We ran PBEsol on RhZn2Ga (P63/mmc) and found that its average DOS within approximately ±0.2 eV of the Fermi level is 0.455 states/eV per atom, its arithmetic mean of the Voigt and Reuss shear moduli is 42.01 GPa, its VRH-averaged elastic modulus E is 114.0 GPa, its elastic stiffness constant C11 is 214.5 GPa, its elastic stiffness constant C12 is 128.4 GPa and its elastic stiffness constant C13 is 87.06 GPa.
When Na2YInO4 (P2/m) is calculated with r2SCAN, the lowest Γ-point phonon frequency excluding acoustic modes (imaginary reported as negative) is 108.0 1/cm, the ⟨ε_∞⟩ is 3.493 and the isotropically averaged refractive index n(λ → ∞) is 1.869.
We ran HSE06 on rock-salt TaC (No. 225) (ε_biax = -1.5% in the (110) plane) (remark: without LO-TO splitting) and found that its highest Γ-point phonon frequency is 623 1/cm.
We ran HSE12s on CsCl-type CoSi (Pm-3m) (+1% uniaxial strain along [001], other dimensions held) and found that its net spin moment is 0.47 μ_B/atom.
When NbNi₂ (No. 12) is calculated with PBEsol, the cell volume per atom is 12.6 Å³ per atom.
When Ag₂HgSnS₂Se₂ (No. 42) (ε_biax = -2.4% in the (001) plane) is calculated with r2SCAN, the lowest Γ-point phonon frequency excluding acoustic modes (imaginary reported as negative) is 14.30 1/cm.
When ordered Ba₀.₅Sr₀.₅Ge₂P₂ (No. 10) is calculated with vdW-DF3-opt1, the calculated E_g is 0.00 eV.
When TiW2Mo2C5 (P3m1) is calculated with OFR2, the calculated E_g is 0.00 eV.
When LaTaO4 (P2/c) is calculated with PBEsol, the cell volume per atom is 13.6 Å³ per atom. In the lab, LaTaO4 (Cmc21) shows a volume of 13.72 Å³/atom (diffraction).
We ran BEEF-vdW on MgBePb₂As₄ (No. 82) (remark: without LO-TO splitting) and found that its highest Γ-point phonon frequency is 468 1/cm.
We ran DD-r2SCANH on Ba2SrCaTe4 (I4/mmm) and found that its calculated E_g is 2.91 eV.
When CsIO₃ (No. 160) is calculated with vdW-DF2, the cell volume per atom is 21.9 Å³ per atom. In experiments on it, the volume is 20.37 Å³/atom (296 K, diffraction).
When CaMgAsCl (R-3m) is calculated with PBEsol+D3(BJ) (remark: doubtful: it relaxed to a cell whose proportions differ from the given one's by over 8%), the ΔE_f is -1.63 eV/atom.
We ran HSE06 on BaLaAu2Sn2 (P-3m1) (+1.5% uniaxial strain along [0001], other dimensions held) and found that its average DOS within approximately ±0.2 eV of the Fermi level is 0.546 states/eV per atom.
We ran PET-MAD-S 1.6 (machine-learned potential) on InSnSb (P63mc) (remark: without LO-TO splitting) and found that its highest Γ-point phonon frequency is 138 1/cm.
We ran LDA on TaPd₂Ni (No. 123) (ε_biax = -2.4% in the (001) plane) and found that its average DOS within approximately ±0.2 eV of the Fermi level is 1.671 states/eV per atom, its mean carrier speed at the Fermi energy is 1.846 10⁵ m/s, its maximum site-projected spin moment is 0.000 Bohr magnetons, its total energy per atom referenced to zero strain is 19.03 meV per atom and its mean in-plane stress σ_∥ (positive = tensile) is -9.625 GPa.
When ordered Mg₀.₇₅Zn₀.₂₅Se₀.₅Te₀.₅ (No. 160) is calculated with r2SCAN, the electron effective mass is 0.17 m_e.
When NbWS₂Te₂ (No. 187) (constrained to the TiWS₂Te₂ lattice) is calculated with PBEsol, the average DOS within approximately ±0.2 eV of the Fermi level is 0.793 states/eV per atom.
When TaVNi₂Al₂ (No. 115) is calculated with PBEsol, the lowest Γ-point phonon frequency excluding acoustic modes (imaginary reported as negative) is 136.7 1/cm.
We ran MS-PBEl on WCo₃Al₂ (No. 123) (ε_biax = +0.75% in the (001) plane) and found that its cell volume per atom is 11.9 Å³ per atom.
When Na₂HgSe₂ (No. 139) (ε_biax = -1.6% in the (001) plane) is calculated with GW (G₀W₀@r2SCAN), the calculated E_g is 2.71 eV.
When ordered ZnS₀.₅Te₀.₅ (No. 156) (+3% uniaxial strain parallel to [0001]) is calculated with PET-OMat-S (machine-learned potential), the total energy per atom referenced to zero strain is 6.218 meV per atom and the tension-positive uniaxial stress is 2.769 GPa.
When FeAuF₆ (No. 148) is calculated with PBEsol, the lowest Γ-point phonon frequency excluding acoustic modes (imaginary reported as negative) is 70.61 1/cm.
When BTe (No. 164) is calculated with r2SCAN+D3(BJ) (remark: doubtful: two programs disagree under rev-vdW-DF2), the c-axis lattice thermal conductivity at 300 K is 2.185 W m⁻¹ K⁻¹ and the κ_l,avg (300 K, no isotope scattering) is 67.44 W m⁻¹ K⁻¹.
We ran MACE-MPA-0+D3(BJ) (machine-learned potential) on TlIn₃H₄Te₄ (No. 1) (remark: doubtful: it relaxed to a cell whose proportions differ from the given one's by over 8%) and found that its ΔE_f is -0.16 eV/atom.
When Cd2HgSeTe2 (Imm2) is calculated with Stillinger-Weber (force field), the lowest Γ-point phonon frequency excluding acoustic modes (imaginary reported as negative) is 54.89 1/cm.
When Zn2Ge3O8 (C2/m) is calculated with PBEsol, the electron effective mass is 0.26 m_e.
We ran PBEsol on LuSc₂InN₄ (No. 47) and found that its calculated direct band gap is 0.527 eV.
When ScAlRh₂ (No. 225) is calculated with SevenNet-l3i5 (machine-learned potential), the lowest Γ-point phonon frequency excluding acoustic modes (imaginary reported as negative) is 165.9 1/cm.
We ran HSE06 on Si4Ge3Sn (P3m1) and found that its cell volume per atom is 22.8 Å³ per atom.
We ran PBEsol on BaSnS2 (P21/m) and found that its electron effective mass is 0.37 m_e.
When SnNI (No. 129) is calculated with rVV10, the average DOS within approximately ±0.2 eV of the Fermi level is 0.726 states/eV per atom.